First-principles data

| Formula | Space group | Case | expt. | Theory | Remark | Result |
|---|---|---|---|---|---|---|
| MgZn2O3 | P3m1 | +1.5% biaxial strain in the (10-10) plane | - | PBEsol | - | strain energy Es 2.827 meV per atom; ⟨σ∥⟩ (tension positive) 2.701 GPa |
| rock-salt NaBr | Fm-3m | -3.6% biaxial strain in the (001) plane, other dimensions held | - | AM05 | - | average electron effective mass 0.31 m_e |
| Ti2CrCN2 | P-3m1 | -0.75% biaxial strain in the (11-20) plane | - | PET-OMat-S (machine-learned potential) | - | average volume per atom 9.4 Å^3/atom |
| TiTaSi4 | #11 | -1% biaxial strain in the (001) plane | - | PET-OMAD-S (machine-learned potential) | - | average volume per atom 14.1 Å^3/atom |
| Ti2Si3C5 | #160 | +1.2% biaxial strain in the (0001) plane | - | r2SCAN | - | average volume per atom 11.6 Å^3/atom |
| matlockite (PbFCl) | - | -4.5% uniaxial strain along [001] | unstrained PbFCl (matlockite, P4/nmm): refractive index 2.1 (at 589 nm) | PBE | - | average ε∞ 4.618; polarization-averaged long-wavelength refractive index 2.149; extraordinary minus ordinary refractive index -0.084 |
| AuAg2NiIn | R3m | - | - | SevenNet-l3i5 (machine-learned potential) | without LO-TO splitting | maximum zone-center phonon frequency (no LO-TO splitting) 212 cm-1 |
| As2TaNb3Ge4Sb2 | #107 | - | - | WC | - | electronic DOS in a window of about ±0.4 eV centered on the Fermi energy 0.288 states/eV per atom |
| CsLiCu2Br6 | #119 | at 1.5 GPa | - | r2SCAN | - | a-axis length 7.158 angstrom; c 10.45 angstrom; ρ_calc 4.629 g/cm^3; mean nearest-neighbour distance 2.634 angstrom |
| pyrite RuS2 | Pa-3 | at 6 GPa | RuS2 (pyrite, Pa-3): band gap 1.25 eV (n-type) | SCAN | - | theoretical VBM–CBM gap 0.98 eV |
| Ga2S2Te | #109 | - | - | PBEsol | without LO-TO splitting | maximum zone-center phonon frequency (no LO-TO splitting) 377 cm-1 |
| PbHfO2F2 | #160 | - | - | WC | - | average electron effective mass 0.46 m_e |
| cubic perovskite strontium titanium trioxide | - | -1.2% uniaxial strain along [111] | unstrained SrTiO3 (Pm-3m): volume 11.85 Å³/atom (diffraction) | PBEsol | - | average volume per atom 11.8 Å^3/atom |
| Ga5AlN6 | #8 | +4.5% biaxial strain in the (100) plane | - | PET-MAD-S 1.6 (machine-learned potential) | - | average volume per atom 11.9 Å^3/atom |
| zinc metasilicate | #8 | +2% uniaxial strain along [001] | unstrained ZnSiO3 (C2/c): volume 11.05 Å³/atom (diffraction) | MACE-MPA-0 (machine-learned potential) | - | average volume per atom 10.5 Å^3/atom |
| In6AlGaS8 | Amm2 | +2.4% biaxial strain in the (010) plane, other dimensions held | - | PBE | - | strain energy Es 4.999 meV per atom; ⟨σ∥⟩ (tension positive) 1.223 GPa |